Simulation summary

According to r2SCAN, orthorhombic Nb$_{3}$TaO$_{8}$ (space group C222) (under 4 GPa pressure) has a volume of 12 Å^3/atom.

At the SevenNet-l3i5 (machine-learned potential) level, TaNb5Mo6Al4 (space group C2) (+1.2% biaxial strain in the (001) plane) shows a volume of 17 Å^3/atom.

At the MACE-MPA-0 (machine-learned potential) level, monoclinic Bi$_{2}$Sb (space group C2/m) shows a volume of 35 Å^3/atom.

At the PBEsol level, trigonal YGa$_{4}$BN$_{6}$ (space group P3m1) shows a volume of 11 Å^3/atom.

At the Stillinger-Weber (force field) level, rhombohedral CdZn$_{2}$S$_{3}$ (space group R3) (under biaxial strain of +1% in the (0001) plane) shows a volume of 22 Å^3/atom.

At the PBEsol level, Ta5Ti2Ru7 (space group P4/mmm) shows a volume of 15 Å^3/atom.

At the MACE-MPA-0 (machine-learned potential) level, hexagonal WVN$_{2}$ (space group P6$_{3}$/mmc) (uniaxially strained by +1.2% along [11$\bar{2}$0]) shows a volume of 9 Å^3/atom.

At the PET-OMat-S (machine-learned potential) level, tetragonal YCoGa$_{5}$ (space group P4/mmm) shows a volume of 17 Å^3/atom.

According to PET-OMat-S (machine-learned potential), Al7Te10 (space group R32) (-0.5% biaxial strain in the (10-10) plane) has a volume of 34 Å^3/atom.

At the PBEsol level, trigonal HfZrN$_{2}$ (space group P3m1) (under 6 GPa pressure) shows a volume of 11 Å^3/atom.

In the lab, GeO2 (P42/mnm) at ambient pressure shows a volume of 9.20 Å³/atom (diffraction). At the LDA level, rutile germanium oxide (space group P4$_{2}$/mnm) (under 8 GPa pressure) shows a volume of 9 Å^3/atom.

At the MACE-MPA-0 (machine-learned potential) level, tetragonal Rb$_{3}$NbO$_{8}$ (space group I$\bar{4}$2m) shows a volume of 18 Å^3/atom.

At the PBE+U level, monoclinic Ho$_{2}$MnNiO$_{6}$ (space group P2$_{1}$/c) shows a volume of 11 Å^3/atom.

At the PBE level, monoclinic In$_{4}$AsPSb$_{2}$ (space group Pm) (uniaxially strained by -1% along [100]) shows a volume of 32 Å^3/atom.

In experiments on SiO2 (P42/mnm), the volume is 7.75 Å³/atom (diffraction). According to non-SCC DFTB (tight binding), stishovite (silicon dioxide) has a volume of 7 Å^3/atom.

At the MACE-MPA-0+D3(BJ) (machine-learned potential) level, Si3CO8 (space group C2/m) (at 4 GPa) shows a volume of 8 Å^3/atom.

At the MACE-MPA-0 (machine-learned potential) level, rhombohedral InGa$_{2}$AlO$_{6}$ (space group R3) (under biaxial strain of -0.5% in the (0001) plane) shows a volume of 10 Å^3/atom.

According to MACE-MPA-0 (machine-learned potential), orthorhombic Co$_{4}$HfTiGe$_{4}$ (space group Cmmm) has a volume of 14 Å^3/atom.

When NbN (P63/mmc) is measured, the volume is 10.55 Å³/atom (diffraction). According to PBEsol, δ′-niobium mononitride (space group P6$_{3}$/mmc) has a volume of 10 Å^3/atom.

At the PBE level, Mn3Ni3SbP2 (space group P-6) shows a volume of 13 Å^3/atom.

Experimentally, ScP (Fm-3m) has a volume of 18.74 Å³/atom (diffraction). At the PBEsol level, B1 scandium phosphide shows a volume of 18 Å^3/atom.

At the PBE level, wurtzite tin carbide (space group P6$_{3}$mc) shows a volume of 16 Å^3/atom.

At the PET-OMAD-S (machine-learned potential) level, orthorhombic In$_{3}$AsSb$_{2}$ (space group Imm2) (under biaxial strain of +1.5% in the (001) plane) shows a volume of 33 Å^3/atom.

At the PET-OMat-S (machine-learned potential) level, SiGe (space group P3m1) (at 2 GPa) shows a volume of 21 Å^3/atom.